[r2SCAN+rVV10] chalcopyrite CuBSe2, Te_Cu center, 1 in 10: computed largest eigenvalue gap in the neighborhood of the Fermi level = 0.806 eV, computed electronic gap between occupied and empty levels = 0.385 eV
[LDA] rhombohedral Ba3SeF3 (space group R-3, no. 148), Te_Se center, 1 in 4: computed largest eigenvalue gap in the neighborhood of the Fermi level = 1.793 eV, computed electronic gap between occupied and empty levels = 0.481 eV
[HSE] monoclinic ZrO2 (space group P21/c), Ni substituting for Zr, 1 in 8: computed largest eigenvalue gap in the neighborhood of the Fermi level = 2.575 eV, computed electronic gap between occupied and empty levels = 2.473 eV; vs experimental value: undoped ZrO2 (P21/c): band gap 5.5 eV
[HSE] monoclinic In5Al2P4Sb3 (space group Cm, no. 8), V_Sb (q = 0) center (next to 4 In), 42-atom cell: computed largest eigenvalue gap in the neighborhood of the Fermi level = 0.382 eV, computed electronic gap between occupied and empty levels = 0.000 eV